At the hybrid DFT (HSE06) level, the (100) surface of orthorhombic Ba3Rh (Cmcm) (t_film = 10.6 Å) shows a work function of 2.32 eV.

According to HSE12, the C_Se defect (site 1 of 2) in ε-indium monoselenide (P-6m2) (1 out of 16) (remark: doubtful) has a theoretical widest gap near the Fermi level of 0.813 eV. When undoped InSe (P-6m2) is measured, the band gap is 1.31 eV (4 K, near-band-edge photoluminescence peak).

At the r2SCAN-L level, the (110) surface of monoclinic Mg2Si3O8 (C2/m) (t_film = 9.4 Å) shows an electron affinity of 2.64 eV.

According to DFT (r2SCAN), triclinic Ga3Al4As2Sb5 (P1) has a lattice constant a of 4.262 Å, a lattice constant b of 7.372 Å and a lattice constant c of 12.77 Å.

At the hybrid DFT (HSE06) level, the Bi_Ge defect (site 1 of 2) in tetragonal YGe2NbO8 (I-4m2) (1 out of 6) (remark: doubtful: the run may have ended in a false, metastable or unconverged electronic or spin state) shows a theoretical widest gap near the Fermi level of 1.140 eV, a net spin moment of the cell of 0.500 μB and a largest spin moment on one atom of 0.080 μB.

According to DFT (PBEsol), Sc substituting for Mg in MgMoN2 (P63/mmc) (12.5% Sc) (remark: doubtful: the moment doesn't fit the electron count, so bands are partly filled on this k-mesh) has a net spin moment of the cell of 0.626 μB and a largest spin moment on one atom of 0.067 μB.

According to PET-OMAD-S (machine-learned potential), Si substituting for Al (site 2 of 2) in Ga2Al2BAs5 (R3m) (1 in 8) has a substitution energy of 0.92 eV.

According to PBEsol+DMFT, a 2D slab of monoclinic TiMnS4 (P2/m) (1 monolayer) has a largest lasting moment of a d shell in the paramagnet of 2.936 μB and a largest instantaneous moment of a d shell of 3.202 μB.

At the DD-PBE0 level, the Au_W defect in monoclinic WAlO4 (C2/m) (1 out of 6) (remark: doubtful) shows a theoretical widest gap near the Fermi level of 1.937 eV.

According to hybrid DFT (HSE06), the (010) surface of BaAgBiTe3 (P21/m) (4.5 Å film) has an electron affinity of 3.19 eV.

According to DD-r2SCANH, rhombohedral AcRhH6 (R-3m) has a theoretical widest gap near the Fermi level of 3.699 eV and a theoretical gap between filled and empty levels of 3.699 eV.

At the DFT (PBEsol) level, the V_Ni⁰ defect (next to 4 Ni and 8 Pt) in monoclinic Pt4Ni3Ga (C2/m) (32-atom supercell) shows a mean outward shift of the defect site's first shell of neighbours of -0.022 Å and a largest shift of a host atom of 0.059 Å.

According to DFT (r2SCAN), tetragonal Y4Mn3Re3Ni2Si8 (I-42m) has a volume of 16.3 Å³/atom.

At the DFT (r2SCAN) level, the Co_Fe defect in cubic BaFeO3 (Pm-3m) (Co doping level: 12.5%) (remark: doubtful) shows a spin polarisation near the Fermi level of -21.95 %.

At the PET-OMAD-S (machine-learned potential) level, the V_In⁰ defect in tetragonal MgInAl (I4mm) (27-atom supercell, referenced to the pure elements) shows a formation energy of 0.44 eV.

At the HISS level, the (100) surface of InAl4N5 (I-4) (10.6 Å film) shows an electron affinity of 4.43 eV.